Within AM05, Si<sub>4</sub>C (11-20) (R-3m) (7.0 Å slab) (remark: doubtful: it includes the strain energy of another functional's geometry) is found to have a surface energy γ of 1.04 J m-2.

The (101) surface of CuHfP2 (P4/nmm) (9.9 Å film) was studied in DFT-HSE06, where its electronic density of states near the Fermi level (within about 0.2 eV) equals 0.330 states/eV per atom.

A neutral Hf-on-Rh antisite in HfRhP (P31m) (27-atom cell) was studied in DFT-HSE06, where its electronic density of states near the Fermi level (within about 0.4 eV) equals 0.338 states/eV per atom.

Within BLYP, Ni<sub>6</sub>Cu<sub>5</sub>Al (Immm) (remark: doubtful: it includes the strain energy of another functional's geometry) is found to have a formation energy per atom of -0.06 eV atom⁻¹.

BaMgAl (P4/nmm) was studied in DFT-PBEsol, where its electronic density of states near the Fermi level (within about 0.4 eV) equals 0.791 states/eV per atom.

A 2D slab of BiScTe<sub>3</sub> (R3m) (2-layer) was studied in rev-vdW-DF2 (remark: doubtful), where its calculated bandgap equals 0.20 eV.

BaVO<sub>2</sub>H (Pmmm) was studied in PBEsol+DMFT, where its largest screened d-shell local moment in the paramagnetic phase equals 1.840 μ_B and its max. d-shell μ<sub>inst</sub> equals 2.191 μ_B.

Hf4InGaN2 (P-6m2) was studied in DFT-HSE06 (remark: doubtful: it includes the strain energy of another functional's geometry), where its formation energy per atom equals -1.13 eV atom⁻¹.

Within TM, MgVO<sub>3</sub> (Cmcm) (remark: doubtful) is found to have an effective mass of electrons of 2.23 m_0.

Within DFT-PBEsol, the point defect Ti<sub>Ta</sub> (site 3 of 3) in Ta<sub>5</sub>Mo<sub>3</sub> (C2/m) (on 1 of 15 sublattice sites) is found to have a substitution energy E<sub>sub</sub> of 0.15 eV.

rock-salt tin(II) telluride was studied in r2SCAN+rVV10, where its V/N equals 31.7 Å^3/atom. In experiments on it, the volume is 31.11 Å³/atom (diffraction).

Within PBEsol+DMFT, MoVS<sub>3</sub>Se (P1) is found to have a largest screened d-shell local moment in the paramagnetic phase of 0.287 μ_B and a max. d-shell μ<sub>inst</sub> of 1.804 μ_B.

BaZn (P6<sub>3</sub>/mmc) was studied in DFT-PBEsol, where its electronic density of states near the Fermi level (within about 0.2 eV) equals 0.735 states/eV per atom.

Within DFT (LDA), NbMoS<sub>4</sub> (Pmmn) (remark: doubtful: it includes the strain energy of another functional's geometry) is found to have a formation energy per atom of -1.13 eV atom⁻¹.

Within r2SCAN+D3(BJ)-ATM+SOC, the (11-20) surface of Al2PSb (R3m) (6.2 Å film) is found to have a calculated smallest valence-to-conduction band gap at the same k-point of 0.317 eV.

K<sub>2</sub>VBr<sub>6</sub> (001) (C2/m) (17.8 Å slab) was studied in r2SCAN+D3(BJ)-ATM, where its VBM depth below vacuum equals 6.05 eV.

Within DFT-r2SCAN, the point defect Pd<sub>Ni</sub> in WCo<sub>2</sub>Ni (P4/mmm) (on 1 of 8 sublattice sites) (remark: doubtful: the average over energy may be far from the value at the Fermi level itself, and can even change the other way) is found to have an electronic density of states near the Fermi level (within about 0.4 eV) of 0.818 states/eV per atom.

Within HISS, a tellurium-for-bromine substitution (site 2 of 2) in RbK2SbBr6 (R3) (1 in 18) (remark: doubtful) is found to have a calculated width of the largest electronic gap close to E<sub>F</sub> of 1.794 eV.

Within optB88-vdW, MnCo2Sn (Fm-3m) is found to have an electronic density of states near the Fermi level (within about 0.4 eV) of 0.417 states/eV per atom, a spin polarisation near the Fermi level of 51.58 % and a maximum site-projected spin moment of 3.101 μ_B. Measurements on it find an ordered moment of 3.6 μB (L2_1, for Mn).

Hf<sub>3</sub>Ru<sub>2</sub>Ir (101) (P4/mmm) (9.2 Å slab) was studied in r2SCAN+SOC, where its electronic density of states near the Fermi level (within about 0.2 eV) equals 0.521 states/eV per atom.

TaW<sub>3</sub>Se<sub>7</sub>Te (P3m1) was studied in BEEF-vdW, where its electronic density of states near the Fermi level (within about 0.4 eV) equals 0.262 states/eV per atom.

Within LDA+U, the point defect Rb<sub>Sr</sub> in SrCu<sub>2</sub>O<sub>2</sub> (I4<sub>1</sub>/amd) (on 1 of 6 sublattice sites) is found to have a net spin magnetisation per cell of 1 μ_B and a maximum site-projected spin moment of 0.136 μ_B.

Within DFT-PBEsol, the point defect V<sub>Ba</sub><sup>0</sup> (site 2 of 2) in Ba<sub>6</sub>PdAu<sub>2</sub>Ag (R3) (supercell of 30 atoms) is found to have an electronic density of states near the Fermi level (within about 0.4 eV) of 0.699 states/eV per atom.

A neutral Mg-on-In antisite (site 1 of 2) in Mg3In2SnO8 (Cm) (28-atom cell, from the pure elements) was studied in DFT (LDA) (remark: doubtful: it includes the strain energy of another functional's geometry), where its formation energy equals -0.05 eV.

A neutral Fe vacancy in FePO4 (P-1) (36-atom cell) was studied in DFT-HSE06 (remark: doubtful), where its calculated width of the largest electronic gap close to E<sub>F</sub> equals 1.211 eV, its calculated energy gap between occupied and unoccupied states equals 1.211 eV, its net spin magnetisation per cell equals 6 μ_B and its maximum site-projected spin moment equals 4.088 μ_B.

Within r2SCAN+D3(BJ), Al<sub>2</sub>Se<sub>2</sub>Te (I4<sub>1</sub>md) (remark: doubtful: it includes the strain energy of another functional's geometry) is found to have a formation energy per atom of -0.85 eV atom⁻¹.

Within DFT-PBEsol, the point defect In<sub>Sn</sub> (site 1 of 2) in Sn<sub>2</sub>Si<sub>5</sub>CGe<sub>6</sub> (P1) (on 1 of 6 sublattice sites) is found to have a calculated width of the largest electronic gap close to E<sub>F</sub> of 0.257 eV and a calculated energy gap between occupied and unoccupied states of 0.000 eV.

Within r2SCAN+D3(BJ), the point defect Te<sub>Br</sub> (site 2 of 5) in CsHf<sub>2</sub>Br<sub>9</sub> (P2/c) (on 1 of 36 sublattice sites) is found to have a calculated energy gap between occupied and unoccupied states of 0.838 eV.

Within DFT-r2SCAN, the point defect Au<sub>Pt</sub> in PtCu<sub>6</sub> (R-3m) (on 1 of 4 sublattice sites) is found to have an electronic density of states near the Fermi level (within about 0.4 eV) of 0.288 states/eV per atom.

BaCeN<sub>2</sub> (11-20) (P6<sub>3</sub>/mmc) (3.6 Å slab) was studied in HISS, where its VBM depth below vacuum equals 2.37 eV.

Within PET-MAD-S 1.6 (machine-learned potential), Rb<sub>2</sub>ScAlF<sub>4</sub>Cl<sub>4</sub> (I4/mmm) is found to have a G<sub>H</sub> of 27.45 GPa, an aggregate Young's modulus Y (VRH) of 69.42 GPa, a maximum zone-centre phonon frequency ω<sub>max</sub> of the modelled cell of 571.0 1/cm, a mixing energy relative to RbScF<sub>2</sub>Cl<sub>2</sub> and RbAlF<sub>2</sub>Cl<sub>2</sub> in the P4/mmm structure of -11.59 meV/atom, a ν<sub>H</sub> of 0.264 and a polycrystalline longitudinal sound velocity of 5.329 km/s.

Within optB88-vdW, the point defect V<sub>C</sub><sup>0</sup> (site 2 of 2) in Hf<sub>4</sub>Nb<sub>2</sub>Al<sub>3</sub>C<sub>3</sub> (C2/c) (supercell of 24 atoms) is found to have an electronic density of states near the Fermi level (within about 0.4 eV) of 0.512 states/eV per atom.